Simulation summary

We ran EAM (force field) on MoCo2Al (space group Fm-3m) (-1.5% uniaxial strain along [001]) and found that its V/N is 13.7 Å^3/atom. When defect chalcopyrite CdAl2S4 (space group I-4) (-1% biaxial strain in the (110) plane) is calculated with rev-vdW-DF2, the V/N is 22.2 Å^3/atom. In the lab, unstrained CdAl2S4 (I-4) shows a volume of 22.82 Å³/atom (diffraction). We ran SevenNet-l3i5 (machine-learned potential) on Ti4CP2 (space group P-62m) and found that its V/N is 13.7 Å^3/atom. We ran PBE on CsBaSb4 (space group Pm) and found that its V/N is 41.1 Å^3/atom. We ran PBE on NbMoO5 (niobium molybdenum oxide) (space group Amm2) (under 8 GPa pressure) and found that its V/N is 13.2 Å^3/atom. We ran PBE on wurtzite ZnS and found that its V/N is 20.2 Å^3/atom. In experiments on it, the volume is 19.81 Å³/atom (diffraction). We ran r2SCAN on SrCaHfZrO6 (space group F-43m) and found that its V/N is 13.9 Å^3/atom. We ran rev-vdW-DF2 on wurtzite AlAs (space group P63mc) and found that its V/N is 23.5 Å^3/atom. When AlAs (F-43m) is measured, the volume is 22.67 Å³/atom (diffraction). We ran CHGNet 0.3.0 (machine-learned potential) on Ga4As3Sb (space group Pmm2) and found that its V/N is 25.2 Å^3/atom. When EuZn2Ge2 (europium zinc germanide) (space group I4/mmm) (under 0.5 GPa pressure) is calculated with MACE-MPA-0 (machine-learned potential), the V/N is 19.9 Å^3/atom. When PdWS2Se2 (space group P2/m) is calculated with LDA, the V/N is 18.7 Å^3/atom. When SnSi3 (space group Imm2) is calculated with PET-OMat-S (machine-learned potential), the V/N is 23.8 Å^3/atom. We ran PET-OMAD-S (machine-learned potential) on PtNiSi2 (space group Pmn21) (+1% uniaxial strain along [100]) and found that its V/N is 13.5 Å^3/atom. When Sn2GeSiO8 (space group Cmm2) (-1.2% biaxial strain in the (010) plane) is calculated with rigid-ion Morse (force field), the V/N is 10.2 Å^3/atom. When CdZnNI (space group R3m) is calculated with PBE, the V/N is 19.8 Å^3/atom. When Fe13Ni3 intermetallic (space group P4/mmm) is calculated with PET-OMat-S (machine-learned potential), the V/N is 11.5 Å^3/atom. When In5GaN6 (indium gallium nitride) (space group Pmm2) is calculated with GFN1-xTB (tight binding), the V/N is 16.5 Å^3/atom. When Al4P3As (space group I-42m) ((001) plane strained biaxially by -1%) is calculated with GFN1-xTB (tight binding), the V/N is 21.2 Å^3/atom. We ran PBE on NbWO4 (space group Cmmm) (+0.75% uniaxial strain along [001]) and found that its V/N is 11.7 Å^3/atom. We ran Stillinger-Weber (force field) on HgZnS2 (mercury zinc sulfide) (space group P3m1) ((11-20) plane strained biaxially by +1%) and found that its V/N is 22.5 Å^3/atom. When NiWMo2 intermetallic (space group Cmm2) (-1.6% strain applied along the [100] axis) is calculated with PBE, the V/N is 14.7 Å^3/atom. When ferroelectric LiTaO3 (space group R3c) is calculated with AM05, the V/N is 10.6 Å^3/atom. Experiment gives it a volume of 10.56 Å³/atom (diffraction). We ran PBEsol on SnSi2CGe2 (space group P3m1) (+2% biaxial strain in the (0001) plane) and found that its V/N is 20.0 Å^3/atom. When InGaAsSb (space group R3m) is calculated with PBE, the V/N is 30.1 Å^3/atom.